DFT results

At the TM level, AlNi (R-3m) shows a mean atomic volume of 12 A^3/atom. Experimentally, AlNi (Pm-3m) has a volume of 11.96 Å³/atom (diffraction).

At the MACE-MPA-0 (machine-learned potential) level, Sr2Sb2O7 (Imma, No. 74) (-2.4% isotropic strain within the (001) plane) shows a mean atomic volume of 14 A^3/atom.

According to HSE06 hybrid DFT, Ca3SeC3 (P-6m2, No. 187) (+2% isotropic strain within the (0001) plane) has a calculated energy band gap of 2.0 eV.

At the SevenNet-l3i5 (machine-learned potential) level, the Sr-Rh-Ga compound Sr2RhGa (R3m, No. 160) (remark: without LO-TO splitting) shows an ω_max(Γ) of 217 1/cm.